Simulation summary

## germanium-III, +1% (001) biaxial strain
GGA-PBEsol results
remark: doubtful: the gap is so narrow that the bands may be inverted
CBM effective mass: 0.06 m_0
experiment: unstrained Ge (Fd-3m): electron mass 1.64 m_e (heavy electrons (larger of two masses))

## tantalum monoarsenide (Cmcm, #63)
r²SCAN results
crystal density: 12.51 g/cm³
mean nearest-neighbour distance: 2.607 angstrom
unit-cell parameter a: 3.477 angstrom
cell length b: 9.304 angstrom
cell parameter along the c axis: 12.59 angstrom
avg. 1NN shell distance (Ta site): 2.689 angstrom

## TiSrH4 (R-3m, #166)
HSE06 results
B_0: 73 GPa

## Nb2Co (P-3m1), on the lattice of Nb2Ru
r²SCAN results
magnetization M: 0.47 μ_B/atom

## MoNb2O8 (Cmm2, #35), +2% (001) biaxial strain
HSE06 results
V/N: 14.3 A^3/atom

## AuNCO (Pm)
rev-vdW-DF2 results
remark: doubtful
directionally averaged hole effective mass (harmonic mean): 2.274 m_0

## InMnGe (I4mm, #107)
PBEsol+SOC results
magnetization M: 0.90 μ_B/atom

## SnHf5N8 (F-43m, #216)
rev-vdW-DF2 results
E_f: -1.52 eV atom⁻¹

## AlGa3In2As6 (C222, #21), +3% (001) biaxial strain
GW (G0W0@HSE06) results
theoretical bandgap: 0.89 eV

## GaInCu2Se2Te2 (C2, #5)
r²SCAN results
Debye temperature from elastic constants: 235.6 K

## CoTiGe (P-62m, #189)
WC results
density of states N(E) averaged over approximately E_F ± 0.2 eV: 0.811 states/eV per atom
degree of spin polarisation around E_F: 7.28 %
maximum site-projected spin moment: 0.146 μ_B

## PtNb (Pmma, #51)
r²SCAN results
E_f: -0.70 eV atom⁻¹

## LaFeO3 (P4mm)
rev-vdW-DF2 results
V/N: 12.2 A^3/atom
experiment: LaFeO3 (Pnma): volume 12.14 Å³/atom (275 K, diffraction)

## PtNiCr6 (Pm-3, #200)
r2SCAN+rVV10 results
V/N: 11.8 A^3/atom

## Cu3AgPd2 (Fddd, #70)
GGA-PBEsol results
softest optical mode frequency at q = 0 (negative if unstable): 44.26 cm-1

## Ti2WRuN4 (P-6m2)
LAK results
remark: doubtful: it includes the strain energy of another functional's geometry
E_f: -0.72 eV atom⁻¹